- HfTiVN3 (C2/m): PET-OMat-S (machine-learned potential) formation energy -1.52 eV/atom
- TiVO4 (I-4m2), +2.4% uniaxial strain along [001]: DFT-PBEsol magnetic moment 0.17 μB/atom
- ZnTe (P63mc): DFT-r2SCAN volume 28.3 Å³/atom [experiment: ZnTe (F-43m): volume = 28.22 Å³/atom (diffraction)]
- SnSe2, sheet, strained -1.2% along both in-plane axes: SevenNet-0+D3(BJ) (machine-learned potential) lowest optical phonon at the zone centre (negative if imaginary) 108.3 cm⁻¹